DFT results

When Ba2Pd2Si3Ge3 (C2, monoclinic) is calculated with r²SCAN, the cell volume per atom is 20.8 Å³ per atom. When Zr3In (Pm-3n, cubic) is calculated with GGA-PBEsol, the cell volume per atom is 21.7 Å³ per atom. In experiments on Zr3In (Pm-3m), the volume is 22.18 Å³/atom (diffraction). We ran GGA-PBEsol on NaGaSe2 (I-42d, tetragonal) and found that its cell volume per atom is 26.1 Å³ per atom. When ScRh2NiB (P4/mmm, tetragonal) is calculated with rev-vdW-DF2, the cell volume per atom is 13.1 Å³ per atom. We ran HSEsol on Ca4Zn4Si3Ge (Imm2, orthorhombic) and found that its cell volume per atom is 20.8 Å³ per atom. We ran GGA-PBEsol on Sc2TiGeC (P4/mmm, tetragonal) and found that its cell volume per atom is 15.9 Å³ per atom. We ran OFR2 on SrAlO3 (Pm-3m, cubic) and found that its cell volume per atom is 10.9 Å³ per atom. When HgTeS2 (C2/m, monoclinic) is calculated with r2SCAN+D3(BJ), the cell volume per atom is 24.8 Å³ per atom. We ran PET-MAD-S 1.6 (machine-learned potential) on ilmenite-type zinc metastannate (+3.6% uniaxial strain along [0001]) and found that its cell volume per atom is 11.6 Å³ per atom. We ran MS1 on Ca3SeC3 (Cmmm) (+1.5% uniaxial strain along [010]) and found that its cell volume per atom is 21.8 Å³ per atom. We ran GGA-PBEsol on V5MoN6 (P-62m) and found that its cell volume per atom is 8.6 Å³ per atom. When Sr8RuIr3 (Pm-3m, cubic) is calculated with HISS, the cell volume per atom is 31.7 Å³ per atom.